{"compound": "Bi6SSe2Te6", "system": "sheet", "method": "DFT-PBEsol", "remark": "doubtful", "ionization potential [eV]": 5.42}
{"compound": "Al1 O4 Ta1", "space_group": "Pc", "experimental value": "Al1 O4 Ta1 (C2/m): volume 11.73 Å³/atom (diffraction)", "method": "DFT (LDA)", "volume [Å³ per atom]": 9.5}
{"compound": "Fe1 Ni1 Pt2", "space_group": "Cmmm", "method": "DFT (LDA)", "volume [Å³ per atom]": 12.7}
{"compound": "S4 Se1 Zn5", "space_group": "I-4m2", "system": "(001) plane strained biaxially by -2.4%", "method": "PET-OMat-S (machine-learned potential)", "energy relative to the unstrained cell [meV/atom]": 6.795, "mean in-plane stress, positive in tension [GPa]": -2.212}
{"compound": "H2 Na5 P6 Sb5", "space_group": "Cm", "method": "PET-OMat-S (machine-learned potential)", "volume [Å³ per atom]": 23.7}
{"compound": "TaOSe", "space_group": "Cmmm", "method": "DFT-r2SCAN", "density of states within about 0.2 eV of the Fermi level [states/eV per atom]": 0.412}
{"compound": "MgVO3", "space_group": "Pm-3m", "experimental value": "MgVO3 (Cmmm): volume 13.88 Å³/atom (diffraction)", "method": "DFT-PBE", "volume [Å³ per atom]": 10.5}
{"compound": "spinel CdIn2O4", "method": "PBE+D3(BJ)", "remark": "doubtful", "hole mass (harmonic mean over directions) [m_e]": 3.483}
{"compound": "Ge4 Mo1 Ti2 Zr1", "space_group": "C2/m", "method": "MACE-MPA-0 (machine-learned potential)", "formation energy [eV per atom]": -0.34}
{"compound": "S1 Se1 W1", "system": "2D sheet, biaxially strained in plane by +1.6%", "method": "DFT-r2SCAN", "computed smallest direct gap [eV]": 1.595}
{"compound": "Cd4 Hg1 S3 Se2", "space_group": "R3m", "method": "Stillinger-Weber (force field)", "volume [Å³ per atom]": 26.0}
{"compound": "Ga2 In2 Se3 Te1", "space_group": "P3m1", "method": "DFT (LDA)", "remark": "doubtful: it includes the strain energy of another functional's geometry", "formation energy [eV per atom]": -0.40}
{"compound": "HfZr", "space_group": "R-3m", "method": "DFT-PBEsol", "formation energy [eV per atom]": 0.05}
{"compound": "H4MgCdO4", "space_group": "C2/m", "method": "r2SCAN+D3(BJ)", "formation energy [eV per atom]": -1.53}
{"compound": "N5 Nb3 Zr2", "space_group": "R-3m", "method": "DFT-PBE", "formation energy [eV per atom]": -1.26}
{"compound": "La1 Na1 O6 Zr2", "space_group": "I-42m", "method": "DFT-PBEsol", "computed smallest direct gap [eV]": 3.596}
{"compound": "β-MgPd3", "method": "DFT-PBE", "density [g/cm³]": 9.133, "mean distance to the nearest neighbour [Å]": 2.806, "lattice constant a [Å]": 3.968, "mean distance from the Mg site to its 12 nearest neighbours [Å]": 2.806}
{"compound": "C1 N1 V1 W1", "space_group": "Pmn21", "method": "PET-MAD-S 1.6 (machine-learned potential)", "formation energy [eV per atom]": -0.68}
{"compound": "C1 Mo1 N1 Ti1", "space_group": "Cm", "system": "(001) plane strained biaxially by -3.6%", "method": "SevenNet-0 (machine-learned potential)", "energy relative to the unstrained cell [meV/atom]": 30.31, "mean in-plane stress, positive in tension [GPa]": -12.22}
{"compound": "Cu1 Mn6 N2 Zn1", "space_group": "P4/mmm", "method": "DFT-PBEsol", "density of states within about 0.2 eV of the Fermi level [states/eV per atom]": 0.969, "spin polarisation near the Fermi level [%]": -10.12, "largest spin moment on one atom [μB]": 1.285}
{"compound": "Pt1 Si1 Ti1", "space_group": "Pnma", "system": "(010) plane strained biaxially by +2%", "method": "DFT-PBE", "computed band gap [eV]": 0.00}
{"compound": "Al1 C1 Cr1 Ti1", "space_group": "P3m1", "system": "P3m1 site ordering, fraction of unlike pairs = 33%", "method": "DFT-PBEsol", "formation energy [eV per atom]": -0.50}
{"compound": "As1 Ta1", "space_group": "P63/mmc", "method": "DFT-PBEsol", "density [g/cm³]": 12.51, "mean distance to the nearest neighbour [Å]": 2.609, "lattice constant a [Å]": 3.340, "lattice constant c [Å]": 7.030, "shortest distance from Ta to another atom [Å]": 2.609}
{"compound": "rock-salt ErS", "system": "uniaxial strain ε = +1.2% along [001]", "experimental value": "unstrained ErS (Fm-3m): density 8.38 g/cm³", "method": "DFT-PBE", "remark": "not the ground state", "density [g/cm³]": 7.581, "mean distance to the nearest neighbour [Å]": 2.783, "shortest distance from S to its first shell of neighbours [Å]": 2.783, "longest distance from S to its first shell of neighbours [Å]": 2.818, "mean transverse strain [%]": -0.069}